DFT results

SrSi2 in P63mc, no. 186 | PET-MAD-S 1.6 (machine-learned potential) | elastic constant C44: 38.94 GPa | Poisson's ratio (Hill average): 0.226 | longitudinal speed of sound in a polycrystal: 5.733 km/s | transverse speed of sound in a polycrystal: 3.411 km/s | elastic Debye temperature: 387.7 K; vs experiment: SrSi2 (P4332): Debye temperature 380 K (polycrystal, from elastic constants, quoted from Hashimoto et al.)